Calculated properties

In experiments on AlN (P63mc), the volume is 10.43 Å³/atom (diffraction). Calculations on aluminum nitride with SCAN yield a volume of 10.4 Å³ per atom. Calculations on tetragonal SnGeS₄ (I4̄) (uniaxial [100] strain of +1.6%) with PBEsol yield a directional harmonic mean hole mass ⟨1/mh*⟩⁻¹ of 0.574 m_0, a ΔE vs. the undeformed cell of 0.183 meV per atom and an axial stress under uniaxial loading (tensile positive) of 0.228 GPa. With revPBE, we obtain for rock salt hafnium nitride (remark: without LO-TO splitting) a maximum zone-center phonon frequency (no LO-TO splitting) of 476 1/cm. Experimentally, ZnS0.4Se0.6 (alloy, F-43m) has a band gap of 2.83 eV (film, optical transmittance). Calculations on tetragonal Zn₅S₂Se₃ (I4̄m2) ((100) in-plane biaxial strain of +1.5%) with WC yield a computed minimum direct band gap of 1.072 eV.